First-principles data

Ti2HfO6 [C2, #5] / B3LYP / calculated smallest direct gap: 5.816 eV
Si3Ge3N8 [Pm, #6], +3% [100]/[010] shear strain / HSE06@PBE / calculated smallest direct gap: 4.652 eV
SnTi2O6 [C2, #5], -1% biaxial strain parallel to (001) / PBE0 / calculated smallest direct gap: 6.098 eV
Ga2AlBP4 [P3m1] / LDA / calculated smallest direct gap: 0.639 eV
PbCd3Se4 [Cm], +2.4% biaxial strain in the (100) plane / TPSS / calculated smallest direct gap: 1.616 eV
ilmenite sodium antimonate [R-3, #148], +1% biaxial strain in (0001), no Poisson relaxation / HSE06 / calculated smallest direct gap: 4.488 eV; vs expt.: unstrained NaSbO3 (ilmenite, R-3): band gap = 3.6 eV
CaCl2 [Fm-3m] / GW (G0W0@PBE) / calculated smallest direct gap: 7.924 eV; vs expt.: CaCl2 (Pnnm): band gap = 10.5 eV (single crystal, XPS and quantum yield)
zinc thiogallate (ZnGa2S4) [R3m, #160] / r2SCAN+D3(BJ) (remark: doubtful: the gap is so narrow that the bands may be crossed or inverted) / calculated smallest direct gap: 0.358 eV
Si3GeO8 [Pmmm, #47] / HSE06@PBE / calculated smallest direct gap: 6.119 eV
NbTaSe5 [Cm, #8] / HSE06@PBE / calculated smallest direct gap: 1.321 eV
Ga3InN4 [P3m1, #156] / GW (G0W0@PBE) / calculated smallest direct gap: 1.458 eV; vs expt.: In0.25Ga0.75N (alloy, wurtzite, P63mc): band gap = 2.71 eV (film, spectroscopic ellipsometry)
In3Sc2YN6 [C2/m, #12], uniaxially strained by +0.8% along [010] / WC / calculated smallest direct gap: 0.328 eV
GeSi2 [P-3m1, #164], +2.4% biaxial strain parallel to (0001) / PBE0 / calculated smallest direct gap: 2.028 eV
rock-salt lithium iodide, under 2 GPa / PW91 / calculated smallest direct gap: 4.626 eV; vs expt.: LiI (Fm-3m) at ambient pressure: band gap = 6.4 eV
InAl2Sc3N6 [P31m, #157] / r2SCANh / calculated smallest direct gap: 3.663 eV
tetragonal BiOI [P4/nmm], -0.8% biaxial strain in the (001) plane / LDA / calculated smallest direct gap: 1.779 eV; vs expt.: unstrained BiOI (P4/nmm): smallest direct gap = 1.94 eV (298 K, optical absorption)
BaFCl [P4/nmm] / optB88-vdW / calculated smallest direct gap: 5.828 eV
AlGa3O6 [Cm, #8], +1.6% biaxial strain in (001), no Poisson relaxation / HSE06@PBE / calculated smallest direct gap: 4.303 eV; vs expt.: Al0.5Ga1.5O3 (alloy, monoclinic beta, C2/m): band gap = 5.15 eV (film, XPS energy loss onset)
MgZnO2 [Cm], +1.5% biaxial strain in the (001) plane / PBE+D3(BJ) / calculated smallest direct gap: 1.795 eV; vs expt.: MgZnO2 (alloy, P63mc): band gap = 4.5 eV (film)
MoW2Si6 [C222, #21], +1% biaxial strain in (001), no Poisson relaxation / PBE0 / calculated smallest direct gap: 1.618 eV
HfZnO3 [R3c, #161] / HSE06@PBE / calculated smallest direct gap: 5.438 eV
potassium bismuthide (K3Bi) [Fm-3m, #225], under 2 GPa / HSE06 / calculated smallest direct gap: 1.288 eV
SnGeSi2O8 [Imm2], +0.5% uniaxial strain along [010] / r²SCAN / calculated smallest direct gap: 3.468 eV
SnSe, sheet, -1% biaxial strain in its plane / r²SCAN (remark: doubtful: it relaxed to a cell whose proportions differ from the given one's by over 8%) / calculated smallest direct gap: 1.740 eV
hexagonal lanthanum oxide / WC / calculated smallest direct gap: 3.865 eV; vs expt.: La2O3 (C-form, Ia-3): optical gap = 5.6 eV (film, onset of strong absorption, UV absorption edge)
Al3GaN4 [P-4m2, #115], under 20 GPa / r²SCAN / calculated smallest direct gap: 3.994 eV; vs expt.: Al0.75Ga0.25N (alloy, wurtzite, P63mc): band gap = 5.25 eV (film, 300 K, deep-UV photoluminescence)
potassium hexabromoselenate (K2SeBr6) [Fm-3m, #225], under 2 GPa / WC / calculated smallest direct gap: 1.690 eV
Ga3InCdMgO8 [R3m, #160] / PBEsol / calculated smallest direct gap: 1.939 eV
Mo2SSe2Te [P3m1, #156], +1.5% biaxial strain parallel to (0001) / LDA / calculated smallest direct gap: 1.290 eV
rhodochrosite (MnCO3) [R-3c], +2% biaxial strain in the (10-10) plane / PBE / calculated smallest direct gap: 2.683 eV
Ta2LiNaO6 [R32, #155] / PBEsol0 / calculated smallest direct gap: 5.198 eV
Ge5Si7 [P3m1, #156] / HSE06 / calculated smallest direct gap: 1.411 eV